Calculated properties

According to PBEsol, Rh5Cd in No. 123 has a theoretical band gap of 0.00 eV.
In experiments on InS (Pnnm), the band gap is 2.11 eV (orthorhombic, single crystal, 10 K, optical absorption). At the N12 level, indium monosulfide in No. 58 shows a theoretical band gap of 1.72 eV.
According to SCAN0, Pb5SSe3Te in R3m has a theoretical band gap of 1.61 eV.
According to M06-2X, RbAu3S2 in No. 164 has a theoretical band gap of 4.88 eV.
At the HSE06 level, Ca4Mg4SeSTe6 in Pm shows a theoretical band gap of 2.67 eV.
According to PBEsol, NiZn5 in R32 has a theoretical band gap of 0.00 eV.
In the lab, Be3N2 (Ia-3) shows a band gap of 3.8 eV (film, ellipsometry). At the GLLB-SC level, hexagonal beryllium nitride (+1.2% biaxial strain in the (0001) plane) shows a theoretical band gap of 5.88 eV.
According to HISS, BaAu in No. 194 has a theoretical band gap of 0.00 eV.
At the HSE06 level, TiTaS3Se in No. 156 (on the lattice of HfTaS3Se) shows a theoretical band gap of 0.00 eV.
At the PBE0 level, Th2NAsO in P3m1 (+1% biaxial strain in the (0001) plane) shows a theoretical band gap of 2.28 eV.
According to HSE06, GeSi3 in P-4m2 (-1.5% biaxial strain in the (001) plane) has a theoretical band gap of 0.79 eV.
At the r²SCAN level, strontium gallium tantalate in No. 12 shows a theoretical band gap of 4.55 eV.
According to LC-ωPBE, LuSb2O4Cl in No. 123 (+1.6% biaxial strain in the (100) plane) has a theoretical band gap of 6.40 eV.
According to HSE06, MgIr2Sn2 in No. 164 (-0.75% biaxial strain in the (11-20) plane) has a theoretical band gap of 0.00 eV.
In experiments on unstrained Co3Si (phase not stated), the band gap is 0 eV (metallic, no gap). According to HSE06, Co3Si in No. 221 (+0.75% biaxial strain in the (111) plane) has a theoretical band gap of 0.00 eV.
At the r²SCAN level, VPd3 in Pm-3m (+2.4% biaxial strain in the (111) plane) (remark: not the ground state) shows a theoretical band gap of 0.00 eV.